DFT results

Within r2SCAN+rVV10, tungsten(VI) chloride in #164 is found to have a volume of 25 Å³/atom. Experimentally, WCl6 (R-3) has a volume of 25.50 Å³/atom (diffraction).